First-principles data

Q: What does r2SCAN give for monoclinic Zn5NiO6 [No. 12]?
A: The lowest optical phonon frequency at Γ (imaginary shown as negative) is 138.7 cm⁻¹.

Q: What does PET-OMat-S (machine-learned potential) give for trigonal Ni2AuSn2 [No. 156] (under 3 GPa pressure)?
A: The lowest optical phonon frequency at Γ (imaginary shown as negative) is 66.98 cm⁻¹.

Q: What does r²SCAN+D3(BJ) give for triclinic YBrCl2 [No. 1]?
A: The lowest optical phonon frequency at Γ (imaginary shown as negative) is 45.35 cm⁻¹.

Task: estimate the HSE06 result for hexagonal Lu4SnC2Bi [No. 187].
Answer: lowest optical phonon frequency at Γ (imaginary shown as negative) 38.27 cm⁻¹

When unstrained PdCoO2 (delafossite, R-3m) is measured, the highest zone-centre phonon is 730 cm⁻¹ (single crystal).
Q: What does HSE06 give for delafossite PdCoO2 [R-3m] (+0.75% uniaxial strain along [1-100]) (remark: without LO-TO splitting)?
A: The highest phonon wavenumber at q = 0 (without LO–TO splitting) is 752 cm⁻¹.

Task: estimate the PBEsol result for Ti2WAl3 [Cmmm] (remark: doubtful: the average over energy may be far from the value at the Fermi level itself, and can even change the other way).
Answer: average DOS within approximately ±0.2 eV of the Fermi level 0.648 states/eV per atom

Q: What does PET-MAD-S 1.6 (machine-learned potential) give for monoclinic Sc3HfZr2Ir6 [No. 12]?
A: The aggregate shear-wave velocity V_S is 2.069 km s⁻¹ and the Debye temperature Θ_D from the average sound velocity is 267.8 K.

Task: estimate the r2SCAN result for hexagonal TiMg2 [No. 191].
Answer: calculated density 2.656 g/cm³, ⟨d_NN⟩ 2.853 Å, unit-cell parameter a 4.861 Å, lattice constant c 2.947 Å and average Mg-site bond length (11 nearest neighbors) 3.030 Å

Task: estimate the vdW-DF3-opt2 result for tetragonal ordered Mg0.2Cd0.4Zn0.4Se [No. 119].
Answer: electron band mass 0.09 mₑ

Q: What does HSE06 give for NaInSnF6 [P312] (+1% biaxial strain in the (0001) plane, other dimensions held)?
A: The computed energy band gap is 4.53 eV.

Task: estimate the HSE06 result for rhombohedral Mg3Hf2 [No. 166].
Answer: heat of formation 0.03 eV/atom

Q: What does mBJ give for monoclinic Ag2HgGeS2Se2 [No. 5]?
A: The electron band mass is 0.17 mₑ.